First-principles data

According to r²SCAN, a sodium atom occupying a strontium lattice site (Na(Sr)) in monoclinic VSr2PO7 (Cm, No. 8) (1 in 6) has a lattice constant a of 7.396 Å, a lattice constant b of 9.567 Å, a lattice constant c of 4.856 Å, a mean distance from the doped site to its 6 nearest neighbours of 2.429 Å and a change in volume per atom of -1.379 %. According to r²SCAN, a gallium atom occupying an iridium lattice site (Ga(Ir)) (13-fold site) in tetragonal Ir3Si (I4/mcm, No. 140) (1 in 24) has a lattice constant a of 5.259 Å, a lattice constant c of 7.984 Å, a mean distance from the doped site to its 13 nearest neighbours of 2.734 Å and a change in volume per atom of 0.080 %. At the r²SCAN level, orthorhombic In4GeSb2Se (Fmm2, No. 42) shows a lattice constant a of 9.010 Å, a lattice constant b of 9.020 Å, a lattice constant c of 12.79 Å, a density of 5.460 g/cm³, a mean distance to the nearest neighbour of 2.699 Å and a mean distance from Se to its 4 nearest neighbours of 2.798 Å. According to r2SCAN+D3(BJ), Se substituting for Br in Y2O2BrI (P4mm) (1 in 4) has a lattice constant a of 3.888 Å, a lattice constant c of 8.625 Å, a mean distance from the doped site to its 8 nearest neighbours of 3.173 Å and a change in volume per atom of -1.020 %. At the HSE level, trigonal Pb6S3Se2Te (P-3m1, No. 164) shows a lattice constant a of 4.330 Å and a lattice constant c of 21.24 Å. According to r²SCAN, tetragonal CdPb2S2Se (I4/mmm, No. 139) has a lattice constant a of 4.180 Å and a lattice constant c of 17.55 Å. According to r²SCAN, In substituting for Sn in Sc3Ir2NiSn3 (P-62m) (11.1% In) has a lattice constant a of 7.533 Å, a lattice constant c of 3.313 Å, a mean distance from the doped site to its 4 nearest neighbours of 2.736 Å and a change in volume per atom of -0.146 %. At the HSE level, a cobalt atom occupying a magnesium lattice site (Co(Mg)) in wolframite-type WMgO4 (P2/c, No. 13) (1 in 8) shows a lattice constant a of 4.687 Å, a lattice constant b of 5.689 Å, a lattice constant c of 4.920 Å, a mean distance from the doped site to its 6 nearest neighbours of 2.105 Å and a change in volume per atom of 0.035 %. At the r²SCAN level, a cadmium atom occupying a gallium lattice site (Cd(Ga)) (site 1 of 3) in trigonal Sn3Ga3Au4 (P3m1, No. 156) (8.33% Cd) shows a lattice constant a of 4.371 Å, a lattice constant c of 13.05 Å, a mean distance from the doped site to its 4 nearest neighbours of 2.776 Å and a change in volume per atom of 0.497 %. At the GGA-PBEsol level, monoclinic NiMn3P4 (Pm, No. 6) shows a lattice constant a of 5.211 Å, a lattice constant b of 2.961 Å, a lattice constant c of 5.802 Å, a density of 6.445 g/cm³, a mean distance to the nearest neighbour of 2.231 Å and a mean distance from Ni to its 6 nearest neighbours of 2.314 Å. According to r²SCAN, a silicon atom occupying an arsenic lattice site (Si(As)) in hexagonal KRb2As (P63/mmc, No. 194) (1 in 8) has a lattice constant a of 5.910 Å, a lattice constant c of 10.91 Å, a mean distance from the doped site to its 11 nearest neighbours of 3.747 Å and a change in volume per atom of 1.447 %. At the r²SCAN level, stishovite (SiO2) (P42/mnm, No. 136) shows a lattice constant a of 4.183 Å, a lattice constant c of 2.673 Å, a density of 4.266 g/cm³, a mean distance to the nearest neighbour of 1.762 Å and a shortest distance between two atoms of 1.762 Å. Experiment gives it a = 4.177, c = 2.666 Å (diffraction) and a density of 4.28 g/cm³ (stishovite, calculated from X-ray cell). According to HSE, monoclinic AgYSSe (P21, No. 4) has a lattice constant a of 4.186 Å, a lattice constant b of 6.666 Å, a lattice constant c of 6.668 Å, a density of 5.496 g/cm³, a mean distance to the nearest neighbour of 2.668 Å and a β of the conventional cell of 91.14 °. According to r²SCAN, a silicon atom occupying an aluminum lattice site (Si(Al)) (next to 2 As and 2 P) in triclinic Al2In6P5As3 (P1, No. 1) (1 in 4) has a lattice constant a of 4.172 Å, a lattice constant b of 7.167 Å, a lattice constant c of 14.35 Å, a mean distance from the doped site to its 4 nearest neighbours of 2.380 Å and a change in volume per atom of -0.043 %. At the r²SCAN level, tetragonal V2TiGe2 (P4/mbm, No. 127) shows a lattice constant a of 6.619 Å, a lattice constant c of 3.317 Å, a density of 6.741 g/cm³, a mean distance to the nearest neighbour of 2.510 Å and a mean distance from Ti to its 4 nearest neighbours of 2.582 Å. At the GGA-PBEsol level, a cadmium atom occupying an aluminum lattice site (Cd(Al)) in tetragonal Al2FeB2 (P4/mbm, No. 127) (1 in 16) shows a lattice constant a of 5.511 Å, a lattice constant c of 3.166 Å, a mean distance from the doped site to its 10 nearest neighbours of 2.471 Å and a change in volume per atom of 1.771 %. At the r2SCAN+D3(BJ) level, monoclinic Hg2CdS2Se (C2, No. 5) shows a lattice constant a of 7.011 Å, a lattice constant b of 4.286 Å and a lattice constant c of 9.722 Å. According to GGA-PBEsol, a zinc atom occupying an iron lattice site (Zn(Fe)) in rhombohedral AlIrFeMn (R3m, No. 160) (1 in 8) (remark: doubtful) has a lattice constant a of 4.131 Å, a lattice constant c of 10.14 Å, a mean distance from the doped site to its 8 nearest neighbours of 2.569 Å and a change in volume per atom of 1.178 %. At the GGA-PBEsol level, a tin atom occupying a gallium lattice site (Sn(Ga)) (next to 3 N) in monoclinic AlGaNAs (Cm, No. 8) (1 in 9) shows a lattice constant a of 13.42 Å, a lattice constant b of 3.601 Å, a lattice constant c of 8.508 Å, a mean distance from the doped site to its 3 nearest neighbours of 2.213 Å and a change in volume per atom of 1.939 %. At the r²SCAN level, Ba6Pt2PdAu (R3) shows a lattice constant a of 7.908 Å and a lattice constant c of 22.43 Å. At the r²SCAN level, orthorhombic Pd2LuSi (Pnma, No. 62) shows a lattice constant a of 7.153 Å, a lattice constant b of 6.962 Å and a lattice constant c of 5.422 Å. At the r2SCAN+D3(BJ) level, Hf3TaS7Se (P3m1) shows a lattice constant a of 3.580 Å and a lattice constant c of 23.69 Å. According to GGA-PBEsol, a (100) film of Fr2SnI4 (about 12 Å thick (on the ordered crystal's own axes)) has a lattice constant a of 6.139 Å, a lattice constant b of 19.17 Å, a mean distance to the nearest neighbour of 3.266 Å and a height between the outermost atoms of 9.411 Å. At the r²SCAN level, Ag substituting for Pt in FeCo2PtNi4 (P4/mmm) (1 in 4) shows a lattice constant a of 5.050 Å, a lattice constant c of 3.614 Å, a mean distance from the doped site to its 12 nearest neighbours of 2.575 Å and a change in volume per atom of 0.158 %.